DFT results

Compound, Symmetry, Case, Method, Remark, Result, lab value
In1 Li1 S2, "Pmn2₁, orthorhombic", -, DFT-r2SCAN, doubtful, hole effective mass mh* harmonically averaged over directions 1.214 mₑ, -
Zr2AuZn, Pmm2, -, DFT-r2SCAN, -, total EPC strength λ 0.810; average distance an electron travels between collisions at 300 K 2.085 nm, -
Cu1 Ga1 Hf1, "P6̄m2, hexagonal", -, DFT-PBEsol, -, ΔEf -0.44 eV per atom, -
ordered Hg₀.₂Zn₀.₈Te, "R3m, rhombohedral", +3% uniaxial strain parallel to [11̄00], MACE-MPA-0 (machine-learned potential), -, strain-induced change in total energy 4.291 meV atom⁻¹; stress along the uniaxial loading direction (positive for tension) 1.486 GPa, -
Al3 Cu1, "C2/c, monoclinic", -, optB88-vdW, -, V/N 15.3 Å3/atom, -
I2 O4 Sr1, "Ccce, orthorhombic", -, r2SCAN+rVV10, -, computed minimum direct band gap 0.896 eV, -
MgTaRh2, Fm-3m, -, r2SCAN+rVV10, doubtful: it includes the strain energy of another functional's geometry, ΔEf -0.59 eV per atom, -
Ag2 Cl6 Pb1 Sr1, "R3̄, rhombohedral", +0.75% uniaxial strain parallel to [11̄00], DFT-PBEsol, -, softest optical mode frequency at q = 0 (negative if unstable) 35.71 1/cm, -
VPt2Ga, Fm-3m, on the lattice of VNi2Ga, DFT (LDA), -, magnetic moment 0.00 μB/atom, -
Ba2 Ga4 S3 Se1 Te4, "Pm, monoclinic", -, DFT-r2SCAN, -, ρ_calc 4.591 g/cm³; average distance from each atom to its closest neighbor 2.561 angstrom; lattice parameter a 6.506 angstrom; b-axis lattice constant 11.63 angstrom; lattice parameter c 6.729 angstrom; interaxial angle β in the conventional cell 118.3 degrees, -
Ca1 Cl2 N2, "C2/m, monoclinic", biaxially strained by +1.6% in the (001) plane, r2SCAN+D3(BJ), -, "strain-induced change in total energy 1.473 meV atom⁻¹; average in-plane normal stress (+ tensile, − compressive) 0.550 GPa", -
Nb3Ir, Pm-3n, -, DFT-HSE06, -, average DOS within approximately ±0.4 eV of the Fermi level 0.501 states/eV per atom, -
WPtGe, P4/nmm, -, DFT (LDA), -, V/N 15.7 Å3/atom, -
ordered Hf₀.₅Zr₁.₅Au, "P4mm, tetragonal", -, rev-vdW-DF2, doubtful: it includes the strain energy of another functional's geometry, ΔEf -0.47 eV per atom, -
As1 Ge2 P1 Ru4 Sr2, "Amm2, orthorhombic", "biaxially strained by +2% in the (100) plane, cell otherwise fixed", DFT-r2SCAN, -, average distance from each atom to its closest neighbor 2.554 angstrom; min. Ge–1NN distance 2.435 angstrom; maximum distance from Ge to its first-shell neighbors 2.445 angstrom, -
As4SOSe4, Cm, -, AK13, -, average electron effective mass 0.53 mₑ, -
Pb3Se2Te, P-3m1, -, DFT-PBEsol, -, softest optical mode frequency at q = 0 (negative if unstable) 44.71 1/cm; average lattice thermal conductivity at 300 K 1.383 W m-1 K-1; phonon thermal conductivity perpendicular to the c-axis at 300 K 1.333 W m-1 K-1; lattice thermal conductivity parallel to c (300 K) 1.482 W m-1 K-1; direction-averaged lattice contribution to the thermal conductivity at 300 K with every element isotopically pure 1.387 W m-1 K-1, -
Ba2 Hf1 O4, "I4/mmm, tetragonal", -, DFT-PBEsol, -, εs 35.9, -
O8 Sr6 Zr1, "Fm3̄m, cubic", -, PET-OMAD-S (machine-learned potential), -, V/N 17.0 Å3/atom, -
alpha-Mg₃Sb₂, -, +0.5% uniaxial strain parallel to [0001], DFT-r2SCAN, -, softest optical mode frequency at q = 0 (negative if unstable) 77.08 1/cm; average lattice thermal conductivity at 300 K 1.399 W m-1 K-1; phonon thermal conductivity perpendicular to the c-axis at 300 K 1.315 W m-1 K-1; direction-averaged lattice contribution to the thermal conductivity at 300 K with every element isotopically pure 1.411 W m-1 K-1, "Mg3Sb2 (P-3m1): thermal conductivity 1.4 W/(m K) (300 K, lattice part, p-type, approximate); unstrained Mg3Sb2 (P-3m1): thermal conductivity 1.55 W/(m K) (single crystal, in the basal plane, steady state below 300 K)"
Pt3 Si1 Y2, "R3̄m, rhombohedral", -, DFT-PBEsol, -, elastic constant C33 298.1 GPa; elastic constant C44 55.93 GPa; free-carrier plasma energy averaged over all directions 4.569 eV; ab-plane unscreened plasma frequency 3.480 eV; Drude plasma frequency for light polarized along c 6.197 eV; direction-averaged ρλ 15.72 10⁻¹⁶ Ω m², -
P, "P2/m, monoclinic", -0.5% uniaxial strain parallel to [010], rVV10, doubtful: the gap is so narrow that the bands may be crossed or inverted, computed minimum direct band gap 0.169 eV, "unstrained P (black phosphorus, Cmce): band gap 0.3 eV (bulk)"
hcp Ru, P63/mmc, -1.5% uniaxial strain along [0001], DFT (LDA), -, softest optical mode frequency at q = 0 (negative if unstable) 210.9 1/cm, -
Nb2 Ta1 Ti1 W2, "Cmmm, orthorhombic", -, DFT-HSE06, without LO-TO splitting, top zone-centre optical mode 201 1/cm, -
Mo6 Ta4 Ti1 Zr1, "C2/m, monoclinic", P = 7.5 GPa, DFT (LDA), -, average DOS within approximately ±0.4 eV of the Fermi level 0.976 states/eV per atom, -
Al1 Hg2 In3 Y6, "I4mm, tetragonal", -, PET-MAD-S 1.6 (machine-learned potential), -, G_Hill 21.83 GPa; E_Hill 58.26 GPa; elastic constant C11 104.6 GPa; elastic constant C12 22.59 GPa; elastic constant C13 53.32 GPa; elastic constant C33 63.40 GPa, -
Fe3Rh, Pm-3m, -, rSCAN, not the ground state, average DOS within approximately ±0.2 eV of the Fermi level 1.022 states/eV per atom; mean Fermi velocity ⟨vF⟩ 2.928 10⁵ m/s; degree of spin polarisation around EF -66.10 %; highest spin moment of any atom 3.074 μB, -
Al1 C1 Sc2 Zr1, "P4/mmm, tetragonal", -, MACE-MPA-0 (machine-learned potential), -, G_Hill 81.41 GPa; E_Hill 194.2 GPa; elastic constant C11 198.6 GPa; elastic constant C12 52.62 GPa; elastic constant C13 55.04 GPa; elastic constant C33 225.8 GPa, -
As2 B1 In4 P1 Sb2, "Cm, monoclinic", biaxially strained by -0.8% in the (001) plane, MACE-MPA-0 (machine-learned potential), -, softest optical mode frequency at q = 0 (negative if unstable) 45.72 1/cm, -
Al3 Hf2 Zn1, "R3̄m, rhombohedral", -, PET-MAD-S 1.6 (machine-learned potential), -, V/N 16.6 Å3/atom, -
Cl6 Fe1 Li1, "P1̄, triclinic", using the LiRuCl₆ cell parameters, DFT-HSE06, -, highest spin moment of any atom 3.130 μB, -
BaCaSnBi, Pmmm, -, DFT-r2SCAN, -, V/N 34.0 Å3/atom, -